With rVV10, we obtain for TlCdFBr2 (P21/m) (+1% biaxial strain in the (001) plane, other dimensions held) (remark: without LO-TO splitting) a highest optical phonon frequency at Γ of 313 cm^-1.
Calculations on Si3P4 (P63/m) with PET-OMat-S (machine-learned potential) (remark: without LO-TO splitting) yield a highest optical phonon frequency at Γ of 520 cm^-1. Experiment gives Si3P4 (P-43m) a highest zone-centre phonon of 494 cm⁻¹ (nanostructure, infrared absorption).
Calculations on Pd2PtSn (P4/mmm) (-4.5% biaxial strain in the (001) plane) with PBEsol (remark: without LO-TO splitting) yield a highest optical phonon frequency at Γ of 239 cm^-1.
Calculations on PbGeTe4 (I422) (+0.5% biaxial strain in the (001) plane) with PBEsol (remark: without LO-TO splitting) yield a highest optical phonon frequency at Γ of 164 cm^-1.